First-principles data

As measured, NiSe2 (Pa-3) has a volume of 17.67 Å³/atom (diffraction). rVV10 predicts that nickel diselenide (space group P-3m1) has an atomic volume of 19.0 Å³/atom.
DFT (PBEsol) gives IrRu (space group Pm-3m) a magnetic moment of 0.37 Bohr magnetons per atom.
DFT (r2SCAN) gives Sc$_2$CuGa$_3$ (space group P3m1) (on the lattice of Sc2AuGa3) a ρλ along the c-axis of 92.18 10⁻¹⁶ Ω m².
hybrid DFT (HSE06) predicts that tetragonal AgGeO4Sc (space group I-4, No. 82) has an atomic volume of 16.6 Å³/atom.
hybrid DFT (HSE06) gives NiAu7 (space group Fm-3m) an E$_f$ of 0.08 eV atom⁻¹.
hybrid DFT (HSE06) predicts that NaICl$_2$ (space group P6$_3$/mmc) (remark: doubtful: it includes the strain energy of another functional's geometry) has an E$_f$ of -1.05 eV atom⁻¹.
PET-MAD-S 1.6 (machine-learned potential) predicts that VMo2N3 (space group R32) has a bulk modulus of 267 GPa.
PET-OMat-S (machine-learned potential) gives Ca2CrSbO6 (space group C2/m) a bulk modulus of 154 GPa.